First-principles data

formula & symmetry & system & theory & remark & result & experimental value \\
\hline
CaAgZn & C2/m & - & WC & - & computed band gap 0.00 eV & - \\
Bi3Se4 & R-3m & +1.6% uniaxial strain along [1-100] & PBE+D3(BJ) & doubtful & energy relative to the unstrained structure -0.388 meV/atom & - \\
AgBiCl4 & - & 2D form, uniaxial Δa/a0 = +4%, with a the shortest lattice vector & HSE06@PBE & - & computed direct gap Eg,dir 2.917 eV & - \\
InGaSbAs & R3m, rhombohedral & - & DFT-PBEsol & - & frequency of the lowest Γ-point optical mode (negative values denote imaginary frequencies) 41.75 1/cm & - \\
rutile titanium dioxide & P42/mnm, tetragonal & -1% [001] uniaxial strain & GFN1-xTB (tight binding) & - & volume per atom 9.2 Å3/atom & unstrained TiO2 (P42/mnm): volume 10.39 Å³/atom (300 K, diffraction) \\
As2Se3 & - & sheet & DFT-r2SCAN & - & CBM depth below vacuum 4.51 eV & - \\
Pb5SSe2Te2 & R3m, rhombohedral & - & revTPSS & doubtful & CBM effective mass 0.13 m0 & - \\
Cs6ZnSnS6 & Cm & - & PET-OMat-S+D3(BJ) (machine-learned potential) & - & E_f -1.15 eV/atom & - \\
LaLi2GaO4 & C2/m, monoclinic & under 10 GPa pressure & SevenNet-l3i5 (machine-learned potential) & - & volume per atom 11.4 Å3/atom & - \\
W3Nb4 & R-3m, rhombohedral & - & AM05 & doubtful: it includes the strain energy of another functional's geometry & E_f 0.38 eV/atom & - \\
BiVTe4 & P-6m2, hexagonal & - & PBE+D3(BJ) & - & volume per atom 27.1 Å3/atom & - \\
Cd2SnSe2Te & I4/mmm, tetragonal & - & DFT-PBE & - & volume per atom 26.8 Å3/atom & - \\